Simulation summary

C40 TaSi2 in P6422
functional: GGA-PBEsol
volume: 14.3 Å3/atom
lab value: volume 14.47 Å³/atom (diffraction)